Calculated properties

formula; symmetry; system; method; remark; result; experiment
tetragonal PTO; -; uniaxial strain ε = -0.75% along [110]; PET-OMat-S+D3(BJ) (machine-learned potential); doubtful: it relaxed to a cell whose proportions differ from the given one's by over 8%; volume 13 Å³ per atom; unstrained PbTiO3 (P4mm): volume = 12.67 Å³/atom (158 K, diffraction)
Na6BiSbO8; P2; -4.5% biaxial strain in (100), no Poisson relaxation; RPBE; -; calculated smallest direct gap 1.605 eV; -
tungsten diselenide; -; nanosheet; PBEsol; -; electron affinity 3.5 eV; -
lanthanum aluminum germanide; I41md; -; SevenNet-l3i5 (machine-learned potential); -; volume 24 Å³ per atom; volume = 23.23 Å³/atom (diffraction)
SnSi2CGe2; P3m1; at 2 GPa; PBEsol; -; calculated band gap 0.0 eV; -
ordered Hf0.5Zr0.5Si0.5Ge0.5O4; I-4; -; PBE0@PBE; -; calculated smallest direct gap 7.038 eV; -
1T-platinum diselenide; -; uniaxial strain ε = +2.4% along [1-100]; PBE+D3(BJ); -; volume 20 Å³ per atom; unstrained PtSe2 (P-3m1): volume = 20.18 Å³/atom (diffraction)
ordered ScVGe0.5Si0.5; P4mm; +2% strain along the [100] axis, no transverse cell relaxation; PBEsol; -; net moment 0.1 μB per atom; -
gamma-TaNO; -; under biaxial strain of -1.6% in the (001) plane; PBEsol; -; volume 13 Å³ per atom; unstrained TaNO (C2/m): volume = 13.51 Å³/atom (diffraction)
Mg2CdSn5O8; Pm; -; PBEsol+D3(BJ); doubtful: the gap is so narrow that the bands may be crossed or inverted; calculated band gap 0.1 eV; -
ordered ScGa0.5Al0.5O3; P-6m2; at 16 GPa; PET-OMAD-S (machine-learned potential); -; volume 10 Å³ per atom; -
In2GaAlSe6; P-6m2; -; PBE+D3(BJ)-ATM; -; "elastic constant C44 28.73 GPa; Poisson's ratio (Hill average) 0.360; longitudinal speed of sound in a polycrystal 4.016 km/s; transverse speed of sound in a polycrystal 1.881 km/s; elastic Debye temperature 216.8 K"; -